Calculations on a neutral Pd vacancy in PdAg3 (P63/mmc) (24-atom cell, Pd-rich) with r2SCAN+SOC (remark: doubtful: it includes the strain energy of another functional's geometry) yield a defect formation enthalpy ΔHf of 1.0 eV.
Calculations on tetragonal CeSbTe (P4/nmm) with SevenNet-0 (machine-learned potential) yield a mean atomic volume of 30 Å3/atom. Experiment gives CeSbTe (Pnma) a volume of 30.15 Å³/atom (diffraction).
With GGA-PBEsol, we obtain for Er on the Gd site in Th3P4-type Gd3S4 (16.7% Er-doped) a cell length a of 8.279 Å, a mean dopant-site bond length (CN = 8) of 2.869 Å and a change in average atomic volume of -0.253 %.
With r²SCAN, we obtain for Re3Fe3Ga2 (Pmmm) a density of electronic states g(E) within roughly 0.4 eV on either side of the Fermi level of 0.651 states/eV per atom, a spin polarization near EF of -7.32 % and a largest on-site spin moment of 2.875 μB.
With r²SCAN, we obtain for Ni substituting for As (site 1 of 3) in Mo4As3P (Pm) (1 in 12) an energy of substitution of 1.6 eV.
With r²SCAN, we obtain for La on the Sr site in orthorhombic SrBa2Ge6 (Immm) (1-in-4 replacement) a density of electronic states g(E) within roughly 0.4 eV on either side of the Fermi level of 0.264 states/eV per atom.
With HSE, we obtain for monoclinic ordered Mg0.25Zn0.75Se0.125S0.125Te0.75 (Cm) a computed energy band gap of 2.2 eV.
With GGA-PBEsol, we obtain for orthorhombic V2TiWO8 (Cmmm) a density of electronic states g(E) within roughly 0.4 eV on either side of the Fermi level of 0.489 states/eV per atom, a spin polarization near EF of 59.62 % and a largest on-site spin moment of 1.196 μB.
Calculations on trigonal ordered Hg0.5Zn0.5S0.75Te0.25 (11-20) (P3m1) (4.0 Å thick film) with GGA-PBEsol yield a computed minimum direct band gap of 2.036 eV.
With GGA-PBEsol, we obtain for Al on the Fe site (next to 8 Fe and 4 Mn) in tetragonal Ni2Pt2Fe3Mn3 (P4mm) (16.7% Al-doped) a cell length a of 2.685 Å, a lattice constant c of 17.19 Å, a mean dopant-site bond length (CN = 12) of 2.572 Å and a change in average atomic volume of 1.268 %.
Calculations on tetragonal Ag3AsS4 (I-42m) with optPBE-vdW (remark: doubtful) yield a hole effective mass (harmonic mean over directions) of 0.919 m_0.
With HSE, we obtain for monoclinic ordered Ba0.5Ca0.5N2 (C2) a density of electronic states g(E) within roughly 0.4 eV on either side of the Fermi level of 0.377 states/eV per atom.
With r²SCAN, we obtain for monoclinic WTa2Ge3Si3 (001) (C2) (19.8 Å thick film) a density of electronic states g(E) within roughly 0.2 eV on either side of the Fermi level of 0.435 states/eV per atom.
Calculations on a sheet of LuScS2Br2 with HSE yield an E_vac − E_VBM of 7.5 eV.
Calculations on monoclinic Ti4Pb2O9ClF (Cm) with GGA-PBEsol yield a ΔEf of -2.6 eV atom⁻¹.
With optB88-vdW, we obtain for Zr on the Hf site in tetragonal Al5NiHf (P4/mmm) (1-in-4 replacement) a density of electronic states g(E) within roughly 0.4 eV on either side of the Fermi level of 0.367 states/eV per atom.
Calculations on rhombohedral Pt6Y2Si (0001) (R-3m) (17.3 Å thick film) with GGA-PBEsol yield an E_vac − EF of 4.9 eV.
Calculations on a slab cut parallel to the (10-10) plane of Pt2CoO6 (~13 Å thick, indexed on the ordered crystal's axes, outermost O replaced by Se) with r²SCAN yield a computed energy band gap of 0.0 eV.
Calculations on tetragonal Al5Pd2Zr (I4/mmm) with MACE-MPA-0 (machine-learned potential) (remark: without LO-TO splitting) yield a highest-frequency Γ mode without LO–TO splitting of 342 cm^-1.
Calculations on hexagonal Ru3Nb (0001) (P63/mmc) (8.7 Å thick film) with HSE (remark: doubtful: it includes the strain energy of another functional's geometry) yield a surface energy σ of 2.3 J/m^2.
Calculations on the neutral La vacancy (next to 12 Al, 1 La and 3 Sr) in monoclinic Al8La3Sr (Cm) (36-atom simulation cell, with respect to the elemental phases) with AM05 (remark: doubtful: it includes the strain energy of another functional's geometry) yield a defect formation enthalpy ΔHf of 2.3 eV.
With r2SCAN+D3(BJ), we obtain for rhombohedral WNbS4 (R3m) a cell length a of 3.248 Å and a lattice constant c of 73.00 Å.
With HSE, we obtain for Y3IrPdAgIn3 (P3) a density of electronic states g(E) within roughly 0.4 eV on either side of the Fermi level of 0.431 states/eV per atom.
With SCAN+rVV10, we obtain for tetragonal ordered Mg0.5Hg0.25Zn0.25Se (I-42m) a mean atomic volume of 26 Å3/atom.
With HSE06+D3(BJ), we obtain for monoclinic ordered ZrPtS3Te0.5Se0.5 (Cm) (remark: doubtful: it includes the strain energy of another functional's geometry) an enthalpy of mixing ΔH_mix from the P3m1 end members ZrPtS3Te and ZrPtS3Se of -0.336 meV/atom.
Calculations on hexagonal Al3PdCa3Ge2 (10-10) (P-62m) (18.0 Å thick film) with PET-OMAD-S (machine-learned potential) yield a surface energy σ of 1.0 J/m^2.
With HSE, we obtain for a slab cut parallel to the (10-11) plane of AlP3 (around 10 angstroms thick, outermost aluminum swapped out for gallium) (remark: doubtful: this k-mesh is coarse for a metal) an electron affinity (EA) of 4.4 eV.
With r²SCAN, we obtain for the (10-10) surface of Sc3CuZn3Si2 (P-62m) (11.1 Å film) a surface energy σ of 1.7 J/m^2.
With GGA-PBEsol, we obtain for Fe on the Mn site in kutnahorite (MnCaC2O6) (1-in-4 replacement) (remark: doubtful: two programs disagree under PBEsol) an energy of substitution of 1.3 eV.
With GGA-PBEsol, we obtain for tetragonal AgCa5 (110) (P4/mmm) (10.6 Å thick film) a computed energy band gap of 0.0 eV.
Calculations on the neutral Al vacancy in triclinic AlCo3Si5 (P-1) (36-atom simulation cell, with respect to the elemental phases) with r²SCAN yield a defect formation enthalpy ΔHf of 2.0 eV.
Calculations on tetragonal Zn5Ag4 (100) (I4/mmm) (16.5 Å thick film) with HSE (remark: doubtful: it includes the strain energy of another functional's geometry) yield a surface energy σ of 1.0 J/m^2.